Within evGW0 from r2SCAN, tetradymite-type Sb₂Te₂Se is found to have a minimum direct band gap (evGW0) of 0.39 eV. When it is measured, the band gap is 0.34 eV (296 K, optical transmission).
Within r²SCAN, cubic Ru₂MoAl intermetallic (Fm-3m, #225) is found to have a mass density of 9.60 g cm⁻³, a decomposition energy (negative if stable) of 79 meV per atom, a cohesive energy Ec of 5.81 eV per atom and an electronic DOS g(EF) of 0.62 per eV per atom.
The (0001) facet of rhombohedral magnesium nickel oxide (MgNi₄O₈) (R-3m, #166) was studied in r2SCAN+U, where its E_surf equals 1.10 J/m2.
Within r2SCAN+rVV10, tetragonal indium(II) telluride (InTe) (I4/mmm, #139) is found to have a mass density of 6.81 g cm⁻³, a decomposition energy (negative if stable) of 61 meV per atom, a cohesive energy Ec of 2.95 eV per atom and an electronic DOS g(EF) of 0.26 per eV per atom. As measured, InTe (tetragonal, I4/mcm) has a density of 6.29 g/cm³.